First-principles data

crystal	space group	method	result	experimental value
GaTe	R3m	HSE06+D3	calculated direct gap Eg^dir 1.33 eV; density 5.71 g/cm^3; formation energy with respect to competing phases 6 meV per atom	GaTe (P63/mmc): smallest direct gap 1.45 eV (film, optical transmission); GaTe (monoclinic, C2/m): density 5.44 g/cm³
Ba2SrTi3O9	Cmm2	r²SCAN	calculated band-gap energy 2.24 eV	-
Lu4AgHg3	I4/mmm	r2SCAN+rVV10	volume 22.9 Å^3/atom	-
KAu3In4	P4/mmm	Eliashberg theory (on r2SCAN's linear response, with PBEsol's spin-orbit correction)	γ (r2SCAN, with SOC correction if any) 11.66 mJ/(mol K²); r2SCAN superconducting critical temperature from the anisotropic Eliashberg equations with any spin–orbit coupling (SOC) correction applied 0.6 K; λep 0.53; isotropic Eliashberg Tc 0.6 K; clean-limit λL (r2SCAN, SOC-corrected where applicable) 47 nm; r2SCAN superconducting coherence length in the clean limit, including any spin-orbit correction 1171 nm	-
HfSnO4	Cmmm	QSGW with the vertex	vertex-corrected QSGW band gap 5.37 eV; smallest direct gap in vertex-corrected quasiparticle self-consistent GW 5.37 eV	-
LiSr3Cd	Cmcm	r2SCAN+rVV10	volume 38.3 Å^3/atom	-
PbSiO4	I-4	HSE	HSE06 maximum zone-center phonon frequency without the non-analytical term correction 923 cm^-1; integrated molar absorption coefficient of the strongest IR line at the HSE06 level 2365 km/mol per formula unit; total IR intensity per unit volume (HSE06) 41.81 km/mol per Å³; HSE06 IR intensity ratio I_max/ΣI 51 %; HSE06 frequency of the most intense IR mode 923 cm^-1	-
MgHg2CdSe4	I-42m	r2SCAN+rVV10	magnetic moment 0.00 μ_B/atom	-